First-principles data

PW91 predicts that Cd_V in CuVSSe (space group Pmm2, #25) (25% Cd) has a density of states within about 0.4 eV of the Fermi level of 0.402 states/eV per atom, a spin polarisation near the Fermi level of 92.14 %, a net spin moment of the cell of 5 μB and a largest spin moment on one atom of 1.927 μB.
PBEsol predicts that the (11-20) facet of AgInTe2 (space group R3m, #160) (9.2 Å film) has an electron affinity of 4.37 eV.
MACE-MPA-0 (machine-learned potential) predicts that the (11-20) facet of AuGaTe2 (space group R3m, #160) (4.4 Å film) has a surface energy of 0.09 J/m2.
As measured, bulk TiO2 (anatase, I41/amd) has a band gap of 3.3 eV. PBEsol predicts that the (110) facet of anatase TiO2 (space group I41/amd, #141) (6.7 Å film) has a theoretical band gap of 2.24 eV.
PBE gives the (100) facet of PdAg3 (space group I4/mmm, #139) (10.3 Å film) a surface energy of 0.98 J/m2.
r²SCAN predicts that ordered In0.5Al0.5As0.5Sb0.5 (space group P3m1, #156) has a volume of 28.9 Å³/atom.
MACE-MPA-0 (machine-learned potential) gives Ti_Mn in MnFeNi6 (space group Fm-3m, #225) (1 in 4) a substitution energy of -1.02 eV.
In the lab, GaS (3-layer polytype, R3m) shows a band gap of 2.53 eV (nanostructure, optical). HSE06@PBE predicts that GaS (space group R3m, #160) has a theoretical band gap of 2.22 eV.
PBE gives As_C in a sheet of C (1 in 32) (remark: doubtful) a net spin moment of the cell of 1 μB.
PBE predicts that the (001) facet of ordered CoGe0.5Si0.5 (space group P21, #4) (13.7 Å film) has a surface energy of 1.82 J/m2.
PBE gives InGaAlN3 (space group P3m1) (remark: doubtful) a static dielectric constant of 11.9.
PBEsol predicts that the (0001) facet of C40 NbSi2 (space group P6422, #181) (6.6 Å film) has a density of states within about 0.2 eV of the Fermi level of 0.887 states/eV per atom.
When bulk ZnSe (wurtzite, P63mc) is measured, the band gap is 2.8 eV. HSEsol gives the (10-10) surface of wurtzite ZnSe (space group P63mc) (13.8 Å film) a theoretical band gap of 2.68 eV.
PBE gives a neutral W-on-Tl antisite in Tl2WCl6 (space group Fm-3m) (36-atom cell, from the pure elements) a formation energy of 9.40 eV.
PBE predicts that the (10-10) surface of Mg5In (space group P-62m) (14.4 Å film) has a work function of 3.44 eV.
PBEsol gives a neutral Ta vacancy in Ta2O5 (space group Cmmm) (28-atom cell) a mean outward shift of the defect site's first shell of neighbours of -0.089 Å and a largest shift of a host atom of 1.294 Å.
PBE+D3(BJ) predicts that W_Mo^{×} in ordered W0.5Mo0.5S1.5Se0.5 (space group P3m1, #156) (24-atom cell) has a mean outward shift of the defect site's first shell of neighbours of 0.003 Å and a largest shift of a host atom of 0.005 Å.
revPBE predicts that Vac_Ag^{×} in KAgTe (space group P4/nmm, #129) (24-atom cell, from the pure elements) (remark: doubtful: it includes the strain energy of another functional's geometry) has a formation energy of 0.35 eV.
PBE gives Mo_W in a sheet of WS2 (1 in 12) an ionization energy of 5.74 eV.
PBEsol gives Al_Ti^{×} in TiCuAl2 (space group P4/mmm, #123) (32-atom cell) a mean outward shift of the defect site's first shell of neighbours of -0.026 Å and a largest shift of a host atom of 0.131 Å.
EAM (force field) predicts that the (110) facet of L10 AuCu (space group P4/mmm, #123) (8.0 Å film) has a surface energy of 1.41 J/m2.
PBE predicts that Sn substituting for Ga in GaAlO3 (space group R-3) (1 in 8) has a lattice constant a of 4.982 Å, a lattice constant c of 13.54 Å, a mean distance from the doped site to its 6 nearest neighbours of 2.190 Å and a change in volume per atom of 3.053 %.
PET-OMat-S (machine-learned potential) gives a neutral Mo interstitial in TaMoS2Te2 (space group P-6m2) (24-atom cell, from the pure elements) (remark: doubtful: it includes the strain energy of another functional's geometry) a formation energy of 1.64 eV.
As measured, Al (Fm-3m) has a plasma energy of 14.76 eV (Drude fit to measurements, epsilon infinity taken as 1) and a product of resistivity and mean free path of 7.6 10⁻¹⁶ Ω m² (single crystal, by Fuchs' model, residual resistivity against thickness). PW91 gives alpha-Al a density of states within about 0.4 eV of the Fermi level of 0.425 states/eV per atom, a Drude plasma energy (mean over directions) of 12.51 eV and a resistivity times mean free path, ρλ (mean over directions) of 4.987 10⁻¹⁶ Ω m².
PBEsol gives ordered W0.5Mo0.5GeSi (space group C2/m, #12) a lowest optical phonon at the zone centre (negative if imaginary) of 133.0 cm⁻¹.
PBE gives TaTi3Si3Ge (space group Pmm2) a density of states within about 0.4 eV of the Fermi level of 0.593 states/eV per atom.
TPSS gives Ag_V in MnV (space group Pm-3m, #221) (1 in 16) a density of states within about 0.4 eV of the Fermi level of 0.607 states/eV per atom.
PET-OMat-S (machine-learned potential) gives Na4PdAu3Pb4 (space group C222) a bulk modulus of 42 GPa.
PBEsol predicts that the (110) surface of LiAgCl2 (space group P4/mmm) (5.3 Å film) has an electron affinity of 3.77 eV.
PBE gives the (110) facet of B2 MgAu (space group Pm-3m, #221) (20.8 Å film) a density of states within about 0.2 eV of the Fermi level of 0.302 states/eV per atom.
In the lab, CuInS2 (chalcopyrite, I-42d) shows an electron affinity of 4.04 eV. PBE gives the (110) facet of chalcopyrite CuInS2 (3.9 Å film) an electron affinity of 3.96 eV.
WC gives ordered FeSe0.5Te0.5 (space group P-6m2, #187) a density of states within about 0.2 eV of the Fermi level of 0.997 states/eV per atom, a mean Fermi velocity of 2.882 10⁵ m/s, a spin polarisation near the Fermi level of -51.91 % and a largest spin moment on one atom of 2.477 μB.